We ran HSE06 on SnZn2GeN4 (I-4) and found that its formation enthalpy is -0.10 eV atom⁻¹. We ran r2SCAN+D3(BJ) on SrBrI (P4/nmm) and found that its formation enthalpy is -2.41 eV atom⁻¹. When the Ti-Zr-Rh compound Ti2ZrRh (P4/mmm) is calculated with RPA@r2SCAN, the formation enthalpy is -0.38 eV atom⁻¹. We ran MS1 on the La-Co-Ga compound LaCoGa3 (I4mm) (remark: doubtful: it includes the strain energy of another functional's geometry) and found that its formation enthalpy is -0.53 eV atom⁻¹. When CaZn5Te6 (P-31m) is calculated with TM, the formation enthalpy is -0.35 eV atom⁻¹. When Li2SrO2 (P-3m1) is calculated with mBEEF, the formation enthalpy is -2.37 eV atom⁻¹. Experiment gives Pd3In (I4/mmm) a formation enthalpy of -212.6 kJ/mol, or -0.5509 eV/atom (powder, 320 K, liquid-tin solution calorimetry). We ran HSE06 on the Pd-In compound Pd3In (P63/mmc) (remark: doubtful: it includes the strain energy of another functional's geometry) and found that its formation enthalpy is -0.62 eV atom⁻¹. When Al2In4As3Sb3 (P3m1) is calculated with HSE06 (remark: doubtful: it includes the strain energy of another functional's geometry), the formation enthalpy is -0.31 eV atom⁻¹. We ran SG4 on CdZnGe2P3As (P1) (remark: doubtful: it includes the strain energy of another functional's geometry) and found that its formation enthalpy is -0.09 eV atom⁻¹. When Ir4Sb4TeSe3 (R3) is calculated with r2SCAN, the formation enthalpy is -0.51 eV atom⁻¹. When Sr2TiPtO6 (I4/m) is calculated with LAK (remark: doubtful: it includes the strain energy of another functional's geometry), the formation enthalpy is -2.65 eV atom⁻¹. When the Li-Mg-Cd compound Li2MgCd (Fm-3m) is calculated with PET-OMAD-S (machine-learned potential), the formation enthalpy is -0.18 eV atom⁻¹. When indium niobate (P2/c) is calculated with LDA (remark: doubtful: it includes the strain energy of another functional's geometry), the formation enthalpy is -2.62 eV atom⁻¹. When MgK2GeSeS3 (Cm) is calculated with r2SCAN, the formation enthalpy is -1.22 eV atom⁻¹. We ran rSCAN on Pb4Te2BrCl3 (Cm) (remark: doubtful: it includes the strain energy of another functional's geometry) and found that its formation enthalpy is -0.95 eV atom⁻¹. We ran r2SCAN on Fe6CoNi2Si3 (Imm2) and found that its formation enthalpy is -0.32 eV atom⁻¹.